Computed values

When ordered Cd0.5Zn1.5SnO3 (No. 25) is calculated with MACE-MPA-0+D3(BJ) (machine-learned potential), the E_f is -1.24 eV per atom.
We ran SevenNet-0 (machine-learned potential) on Pt2NiCu9 (No. 123) (ε_biax = -1% in the (110) plane) and found that its average volume per atom is 12.3 A^3/atom.
We ran GFN1-xTB (tight binding) on CuAu-ordered Ga0.5Al0.5As (No. 115) and found that its average volume per atom is 22.8 A^3/atom.
We ran DFT-LDA on an ultrathin sheet of lead sulphide and found that its VBM depth below vacuum is 4.55 eV.
When ordered V5Sn1.5Si1.5 (No. 189) (ε_biax = -3.6% in the (10-10) plane) is calculated with PET-OMAD-S (machine-learned potential), the average volume per atom is 14.2 A^3/atom.
We ran SevenNet-l3i5 (machine-learned potential) on RbCuTiN2 (No. 115) and found that its E_f is -0.47 eV per atom.
When Na4Au2CS (No. 38) is calculated with PBE+D3(BJ) (remark: doubtful), the density of electronic states g(E) within roughly 0.2 eV on either side of the Fermi level is 0.046 states/eV per atom.
As measured, Ni3TeO6 (R3) has a highest zone-centre phonon of 693 cm⁻¹ (single crystal, 4 K, polarized Raman). We ran r²SCAN on nickel orthotellurate (No. 146) (remark: not the ground state; without LO-TO splitting) and found that its top zone-centre optical mode is 652 cm-1.
When Ta3TiP4 (No. 221) is calculated with PET-OMat-S (machine-learned potential), the bulk modulus is 172 GPa.
When TiTaW6 (No. 47) is calculated with AM05, the density of electronic states g(E) within roughly 0.2 eV on either side of the Fermi level is 0.511 states/eV per atom.
We ran GGA-PBE on NaTlSn2As4 (No. 82) (at a pressure of 3 GPa) and found that its a-axis lattice constant is 6.258 Å, its lattice constant c is 11.84 Å, its crystal density is 5.477 g/cm^3, its avg. NN distance r_NN is 2.634 Å and its avg. NN distance at the Na site (4 neighbors) is 2.682 Å.
We ran GGA-PBEsol on RuCoSi4 (No. 166) and found that its a-axis lattice constant is 3.737 Å, its lattice constant c is 20.23 Å, its crystal density is 5.547 g/cm^3 and its avg. NN distance r_NN is 2.301 Å.
We ran GGA-PBEsol on RuFe3Si4 (R3) (remark: without LO-TO splitting) and found that its top zone-centre optical mode is 476 cm-1.
When a sheet of BiSbSe3 is calculated with GGA-PBEsol, the EA is 5.01 eV.
We ran r²SCAN on ordered InSbSe1.5Te1.5 (No. 44) (-3% [001] uniaxial strain) and found that its average volume per atom is 28.2 A^3/atom.
We ran rSCAN on Mn3PdN (No. 221) (same cell size and shape as Mn3NiN) and found that its density of electronic states g(E) within roughly 0.2 eV on either side of the Fermi level is 0.480 states/eV per atom, its spin polarization near the Fermi level is 36.74 % and its maximum atom-resolved spin moment is 2.992 μB.
Experimentally, VP (P63/mmc) has a volume of 13.62 Å³/atom (diffraction). When NiAs-type vanadium phosphide is calculated with GGA-PBEsol, the average volume per atom is 13.0 A^3/atom.
When ordered Zr0.5Hf0.5N (No. 59) is calculated with PET-OMat-S (machine-learned potential), the average volume per atom is 11.9 A^3/atom.
When Fe2Co3Pd3 (No. 69) is calculated with GGA-PBEsol, the density of electronic states g(E) within roughly 0.2 eV on either side of the Fermi level is 0.829 states/eV per atom, the spin polarization near the Fermi level is -67.74 %, the isotropic shear modulus μ (Hill approximation) is 97.58 GPa, the VRH-averaged elastic modulus E is 253.0 GPa and the maximum atom-resolved spin moment is 2.902 μB.
We ran GGA-PBE on MgCd3Zn2S6 (P3m1) (-1% biaxial strain in the (0001) plane) and found that its harmonic mean of the directional hole effective masses is 0.442 m_0, its strain energy per atom is 1.737 meV/atom and its ⟨σ_∥⟩ (tension positive) is -1.032 GPa.
We ran HSE on an ultrathin sheet of MoSeTe (remark: doubtful) and found that its VBM depth below vacuum is 5.91 eV.
When AuReO4 (I41/a) is calculated with LAK (remark: doubtful: it includes the strain energy of another functional's geometry), the E_f is -1.24 eV per atom.
When Sn2SSeTe2 (P3m1) is calculated with TPSS (remark: doubtful: it includes the strain energy of another functional's geometry), the E_f is -0.15 eV per atom.
When europium(II) telluride (No. 225) is calculated with GGA-PBEsol (remark: doubtful), the density of electronic states g(E) within roughly 0.2 eV on either side of the Fermi level is 0.732 states/eV per atom and the spin polarization near the Fermi level is 83.18 %.